Calculations on ordered InSe0.5S0.5 (space group #187) ((0001) biaxial strain, ε = +0.8%) with PBE+D3(BJ) yield a mean atomic volume of 27.9 Å³/atom. With r2SCAN, we obtain for Ge3C2S2 (space group #143) ((0001) biaxial strain, ε = +3%) a mean atomic volume of 20.6 Å³/atom. With PBE, we obtain for In3As2Sb (space group #8) a mean atomic volume of 31.9 Å³/atom. With r2SCAN, we obtain for In6S7 (space group #11) a mean atomic volume of 23.4 Å³/atom. As measured, it has a volume of 22.86 Å³/atom (diffraction). With PBE, we obtain for ordered Ba0.5Sr0.5RuO3 (space group #38) (ε_[100] = +0.5%, uniaxial) a mean atomic volume of 13.0 Å³/atom. Calculations on Na2FCl (space group #123) with PBEsol yield a mean atomic volume of 17.9 Å³/atom. Calculations on AgAl4 (space group #187) ((11-20) biaxial strain, ε = +1%) with EAM (force field) (remark: doubtful: it relaxed to a cell whose proportions differ from the given one's by over 8%) yield a mean atomic volume of 17.1 Å³/atom. With rev-vdW-DF2, we obtain for CdSn2GeO4 (space group #8) (at a pressure of 1.5 GPa) a mean atomic volume of 15.4 Å³/atom. With PBEsol, we obtain for ZrNi4Zn (space group F-43m) (+0.8% biaxial strain in the (110) plane) a mean atomic volume of 12.6 Å³/atom. With PET-OMat-S (machine-learned potential), we obtain for Mg3PbS4 (space group #221) a mean atomic volume of 20.7 Å³/atom. With MACE-MPA-0+D3(BJ) (machine-learned potential), we obtain for BiSbTe3 (space group #156) (at a pressure of 2 GPa) a mean atomic volume of 31.3 Å³/atom. Calculations on Au3As (space group #221) with SCAN yield a mean atomic volume of 17.5 Å³/atom. Calculations on ordered Cd0.5Zn0.5S (space group #156) (ε_[0001] = -1%, uniaxial) with SevenNet-l3i5+D3(BJ) (machine-learned potential) yield a mean atomic volume of 22.2 Å³/atom. With PET-OMAD-S+D3(BJ) (machine-learned potential), we obtain for HfSi3O8 (space group #12) a mean atomic volume of 8.8 Å³/atom. With PBE+D3(BJ), we obtain for In2SbAs (space group P-4m2) a mean atomic volume of 32.1 Å³/atom. With MACE-MPA-0 (machine-learned potential), we obtain for Sc2Pd3Al3 (space group #115) a mean atomic volume of 16.6 Å³/atom. Calculations on ordered GeS0.5Te0.5 (space group #123) with MACE-MPA-0 (machine-learned potential) yield a mean atomic volume of 23.8 Å³/atom. With rigid-ion Morse (force field), we obtain for wurtzite MgO (space group #186) ((11-20) biaxial strain, ε = -3%) a mean atomic volume of 11.8 Å³/atom. In experiments on unstrained MgO (Fm-3m), the volume is 9.35 Å³/atom (300 K, diffraction). With SevenNet-l3i5 (machine-learned potential), we obtain for Ca2TaPbO6 (space group P4/mmm) (at 2.5 GPa) a mean atomic volume of 14.8 Å³/atom. Calculations on W3Ge2Si4 (space group #42) ((010) biaxial strain, ε = -0.8%) with PET-MAD-S 1.6 (machine-learned potential) yield a mean atomic volume of 13.7 Å³/atom. Calculations on KBe2BO3F2 (space group #155) (at a pressure of 15 GPa) with r2SCAN yield a mean atomic volume of 8.5 Å³/atom. Experimentally, KBe2BO3F2 (R32) at ambient pressure has a volume of 11.78 Å³/atom (diffraction). With CHGNet 0.3.0 (machine-learned potential), we obtain for pyrochlore Cd2Ta2O7 ((001) biaxial strain, ε = -3%) a mean atomic volume of 12.8 Å³/atom. Experiment gives unstrained Cd2Ta2O7 (Fd-3m) a volume of 12.71 Å³/atom (diffraction). With r2SCAN, we obtain for TiTaAl6 (space group #65) ((010) biaxial strain, ε = -1.5%) a mean atomic volume of 15.3 Å³/atom. With PET-OMAD-S (machine-learned potential), we obtain for Hf2Zr2Ti3N7 (space group #160) ((0001) biaxial strain, ε = -0.75%) a mean atomic volume of 10.5 Å³/atom.